Calculated properties

GaAlN2 (P3m1), ε_biax = +3% in the (0001) plane
functional: DFT (PBEsol)
remark: without LO-TO splitting
highest zone-center phonon: 793 cm-1

CdMnS2 (Cm), +1.6% uniaxial strain along [100]
functional: DFT (PBEsol)
longest distance from Cd to its first shell of neighbours: 2.543 Å
mean transverse strain: -0.600 %

LiInPI (R3m)
functional: HSE06@PBE
calculated smallest direct gap: 1.611 eV

LiBiO2 (P4mm), +4.5% biaxial strain in the (100) plane, other dimensions held
functional: PBE0@PBE
remark: doubtful: the step to a band edge, which was taken from another method's bands, may not hold here
calculated band gap: 3.00 eV

CdHgSSe (R3m), uniaxial [0001] strain of +0.8%
functional: PET-OMAD-S (machine-learned potential)
remark: without LO-TO splitting
highest zone-center phonon: 254 cm-1

Ga5AlN5P (P3m1)
functional: PET-OMAD-S (machine-learned potential)
lowest optical phonon at the zone centre (negative if imaginary): 61.63 cm⁻¹

Ga4Sb3As (Cm), +2% biaxial strain in the (001) plane
functional: DFT (PBE)
calculated band gap: 0.00 eV
lab value: unstrained GaAs0.25Sb0.75 (alloy, F-43m): band gap 0.68 eV (polycrystal, 300 K, optical)

LiTiAg2 (Fm-3m), fixed LiTiPt2 cell
functional: DFT (PBE)
density of states within about 0.2 eV of the Fermi level: 0.871 states/eV per atom
mean Fermi velocity: 3.158 10⁵ m/s

FeSb2 (Pnnm)
functional: DFT (PBE)
density of states within about 0.2 eV of the Fermi level: 0.803 states/eV per atom
spin polarisation near the Fermi level: -65.77 %
largest spin moment on one atom: 1.046 μB

HfTiNb2N4 (P2/m), uniaxial [010] strain of +2%
functional: DFT (PBEsol)
lattice constant a: 5.306 Å
lattice constant b: 3.148 Å
lattice constant c: 5.355 Å
density: 9.239 g/cm³
mean distance to the nearest neighbour: 2.163 Å
shortest distance from Nb to its first shell of neighbours: 2.185 Å

Ti3Se5S, 2D sheet, isotropic in-plane strain of +1.5%
functional: DFT (PBE)
density of states within about 0.2 eV of the Fermi level: 0.206 states/eV per atom
energy relative to the unstrained cell: 3.239 meV/atom
mean in-plane stress, positive in tension: 1.186 N/m

cubic Rb3Bi (Fm-3m)
functional: r2SCAN meta-GGA
lattice constant a: 9.004 Å
density: 4.235 g/cm³
mean distance to the nearest neighbour: 3.899 Å
shortest distance from Rb to its first shell of neighbours: 3.899 Å
longest distance from Rb to its first shell of neighbours: 3.899 Å
lab value: a = 8.98 Å (powder, X-ray diffraction), density 4.27 g/cm³ (cubic, X-ray density)